Calculated properties

| Crystal | Space group | Case | experimental value | Method | Remark | Result |
|---|---|---|---|---|---|---|
| ordered Si$_{0.5}$Ge$_{0.125}$Sn$_{0.375}$ | P2, #3 | - | - | GGA-PBEsol | - | formation energy 0.1 eV/atom |
| NaCl-type InTe | - | +0.5% (001) biaxial strain | - | GGA-PBE | - | density of states within about 0.2 eV of the Fermi energy 0.507 states/eV per atom; E$_{strain}$ 0.326 meV atom⁻¹; average in-plane normal stress (+ tensile, − compressive) 0.324 GPa |
| SnPtS$_4$ | P3m1, #156 | - | - | r²SCAN | doubtful: it includes the strain energy of another functional's geometry | formation energy -0.5 eV/atom |
| Cs$_2$HfI$_6$ | Fm$\bar{3}$m, #225 | - | volume = 43.46 Å³/atom (diffraction) | MACE-MPA-0 (machine-learned potential) | - | volume per atom 48 Å³ per atom |
| ordered AgInSe$_{0.5}$Te$_{1.5}$ | Amm2, #38 | - | - | GGA-PBEsol | - | calculated density 5.948 g/cc; nearest-neighbor distance averaged over all atoms 2.677 Å; lattice constant a 9.016 Å; b-axis lattice constant 8.938 Å; unit cell dimension c 12.57 Å |
| ordered Cd$_{0.25}$Zn$_{0.75}$Se$_{0.5}$Te$_{0.5}$ | Pm, #6 | +2.4% (001) biaxial strain | - | Stillinger-Weber (force field) | - | E$_{strain}$ 10.35 meV atom⁻¹; average in-plane normal stress (+ tensile, − compressive) 2.507 GPa |
| In$_2$Al$_3$NP$_4$ | R3m, #160 | at 6 GPa | - | GGA-PBEsol | - | volume per atom 19 Å³ per atom |
| BN | - | sheet, +1.6% biaxial strain in its plane | - | GGA-PBEsol | without LO-TO splitting | maximum zone-center phonon frequency (no LO-TO splitting) 1279 1/cm |
| Sn$_3$Ge$_8$Si$_3$ | Cm, #8 | uniaxially strained by +1.5% along [001] | - | GFN1-xTB (tight binding) | - | E$_{strain}$ 1.262 meV atom⁻¹; tension-positive uniaxial stress 0.913 GPa |
| FeRu | P4/nmm, #129 | +3% (001) biaxial strain | - | MACE-MPA-0 (machine-learned potential) | - | E$_{strain}$ 16.34 meV atom⁻¹; average in-plane normal stress (+ tensile, − compressive) 6.540 GPa |
| ordered Ge$_{0.25}$Si$_{0.75}$O$_2$ | P2/m, #10 | uniaxially strained by -1.2% along [100] | - | rev-vdW-DF2 | - | volume per atom 8 Å³ per atom |
| AlIn3P4 | Cm | - | AlIn3P4 (alloy, P63mc): band gap = 2.05 eV (nanostructure, 300 K, cathodoluminescence) | r²SCAN | - | computed energy gap 1.6 eV |
| ZrSi3C4 | R3m | - | - | RPBE | - | volume per atom 12 Å³ per atom |
| Hf$_2$TiCN$_2$ | Imm2, #44 | +1.5% (001) biaxial strain | - | GGA-PBEsol | - | volume per atom 11 Å³ per atom |
| TiCoNi$_2$Al$_2$ | P3m1, #156 | (0001) in-plane biaxial strain of +3%, no out-of-plane cell relaxation | - | GGA-PBEsol | - | density of states within about 0.2 eV of the Fermi energy 0.829 states/eV per atom; E$_{strain}$ 28.50 meV atom⁻¹; average in-plane normal stress (+ tensile, − compressive) 11.65 GPa |
| GeSiO4 | C2 | +1.5% uniaxial strain along [100], other dimensions held | - | GGA-PBE | - | computed energy gap 4.3 eV |